compound	space group	experiment	theory	average volume per atom [Å³/atom]
beta-Y2Si2O7	-	volume = 12.91 Å³/atom (100 K, diffraction)	mBEEF	13.1
trigonal Mo1 Ta5	#164	-	EAM (force field)	17.5
TaMnCoGa	F-43m	-	MACE-MPA-0 (machine-learned potential)	13.3
monoclinic Al2 Cd1 Se2 Te2	#5	-	PET-OMat-S (machine-learned potential)	30.3
tetragonal F4 Ta1	#139	-	HSE06+D3(BJ)	13.4
zincblende SiGe	-	-	r²SCAN	21.3
tetragonal Cu1 Ta2 V1	#131	-	r²SCAN	15.6
triclinic Be4 Cd1 Se6 Zn1	#1	-	OFR2	19.5